crystal & space group & case & method & V/N [Å³/atom] & expt. \\
\hline
gallium yttrium nitride GaY₂N₃ & P3m1 & - & PBEsol & 16 & - \\
Cd₂Mg₂Se₃Te & P3m1 & - & LDA & 28 & - \\
Ti & P6/mmm & at 8 GPa & rev-vdW-DF2 & 16 & Ti (P63/mmc) at ambient pressure: volume 17.64 Å³/atom (diffraction) \\
SnSi2O6 & C2 & - & MACE-MPA-0+D3(BJ) (machine-learned potential) & 14 & - \\